Computed values

According to SevenNet-0 (machine-learned potential), Nb2Ti4Mo3 (P-3m1) (remark: doubtful: it relaxed to a cell whose proportions differ from the given one's by over 8%) has an elastic constant C44 of 26.12 GPa, a Poisson's ratio (Hill average) of 0.435, a longitudinal speed of sound in a polycrystal of 5.274 km/s, a transverse speed of sound in a polycrystal of 1.788 km/s and an elastic Debye temperature of 237.7 K.
According to GFN1-xTB (tight binding), Nb15Co (Cmmm, orthorhombic) (uniaxially strained by +1.6% along [010]) has an energy relative to the unstrained cell of 1.877 meV/atom and a uniaxial stress, positive in tension of 1.646 GPa.
At the LDA level, Sc3CoPt2 (P4/mmm, tetragonal) (under 8 GPa pressure) (remark: doubtful) shows a net magnetic moment of 0.00 μB/atom.
At the PBEsol level, Ca3GeO (Imma, orthorhombic) (uniaxially strained by +1% along [100]) shows a volume of 20.5 Å³/atom. In the lab, unstrained Ca3GeO (Pm-3m) shows a volume of 21.14 Å³/atom (diffraction).
At the r2SCAN level, Sr3MoO6 (C2/m, monoclinic) (uniaxially strained by -1.5% along [010]) shows a theoretical smallest direct gap of 2.824 eV.
According to PBEsol, K2FeRuO6 (R3m) has a volume of 13.4 Å³/atom.
According to LDA, TiCoGe (P-62m, hexagonal) (under 5 GPa pressure) has a net magnetic moment of 0.00 μB/atom.
At the PBEsol level, Cu2In2SnSb (R3m) (on the lattice of Au2In2SnSb) shows a bulk modulus of 34 GPa.